DFT results

LDA (VWN) run on Mn2Ir [Fd-3m] finished: magnetization M = 0.47 Bohr magnetons per atom
DFT-HSE06 run on NpSbTe [P4/nmm] finished: magnetization M = 1.27 Bohr magnetons per atom
r2SCAN+rVV10 run on MnZr3O8 [R-3m] finished: magnetization M = 0.25 Bohr magnetons per atom
r2SCAN+D3(BJ) run on PtNO2F6 [Cmmm, orthorhombic], at 6 GPa finished: magnetization M = 0.10 Bohr magnetons per atom
SOGGA run on Au5CoNi2 [I4/mmm, tetragonal] finished: magnetization M = 0.33 Bohr magnetons per atom
DFT-r2SCAN run on CrAu5 [Cmmm, orthorhombic] finished: magnetization M = 0.74 Bohr magnetons per atom
SCAN run on Co2NiAl [Fm-3m, cubic] finished: magnetization M = 0.75 Bohr magnetons per atom
DFT-HSE06 run on FeGe2F6 [P-1, triclinic], -3% biaxial strain in the (001) plane, other dimensions held finished: magnetization M = 0.44 Bohr magnetons per atom
DFT-HSE06 run on LiTmS2 [R-3m, rhombohedral] finished: magnetization M = 0.50 Bohr magnetons per atom
DFT-PBEsol run on ordered Mn2FeGe0.5Si0.5 [P-4m2, tetragonal], -3.6% biaxial strain in the (001) plane (remark: doubtful) finished: magnetization M = 0.52 Bohr magnetons per atom
PBE+U run on Na3V2MnO6 [P-1, triclinic] finished: magnetization M = 0.00 Bohr magnetons per atom
DFT-PBEsol run on CsKVF2Br4 [I-4m2, tetragonal], on the lattice of CsRbVF2Br4 finished: magnetization M = 0.11 Bohr magnetons per atom
DFT-HSE06 run on KTiSe2 [C2/c] finished: magnetization M = 0.25 Bohr magnetons per atom
DFT-HSE06 run on W3VS8 [P-6m2, hexagonal] finished: magnetization M = 0.08 Bohr magnetons per atom
DFT-PBEsol run on FeO2Cl [C2/m, monoclinic] finished: magnetization M = 0.09 Bohr magnetons per atom
vdW-DF-C09 run on Ti4CrC2N3 [R3m, rhombohedral] finished: magnetization M = 0.20 Bohr magnetons per atom
PBEsol+SOC run on UAg2Si2 [I4/mmm, tetragonal] finished: magnetization M = 0.44 Bohr magnetons per atom
DFT-r2SCAN run on γ-MnS [P6_3mc, hexagonal], at 2 GPa (remark: not the ground state) finished: magnetization M = 2.50 Bohr magnetons per atom
DFT-HSE06 run on CoPt3Ni4 [Imm2, orthorhombic], -1% biaxial strain in the (100) plane (remark: doubtful: the cells may be in different spin or electronic states, so their differences needn't come from the stated change) finished: magnetization M = 0.85 Bohr magnetons per atom
DFT-PBEsol run on Sr6FeCoC8 [P-1, triclinic], on the lattice of Ba6FeCoC8 finished: magnetization M = 0.05 Bohr magnetons per atom
DFT-r2SCAN run on Fe3Ni2 [P-3m1, trigonal] finished: magnetization M = 2.08 Bohr magnetons per atom; vs experiment: Fe0.6Ni0.4 (alloy, Fm-3m): saturation moment per atom 1.78 μB (magnetisation)
DFT (LDA) run on MnCo2Sn [Fm-3m], +3% uniaxial strain along [110] finished: magnetization M = 1.25 Bohr magnetons per atom; vs experiment: unstrained MnCo2Sn (Fm-3m): saturation moment per atom 1.27 μB
DFT-PBEsol run on Cr3GaC2 [P6_3/mmc, hexagonal], +1% uniaxial strain along [11-20] finished: magnetization M = 0.25 Bohr magnetons per atom
DFT-PBEsol run on VCo2Si [Fm-3m, cubic] finished: magnetization M = 0.68 Bohr magnetons per atom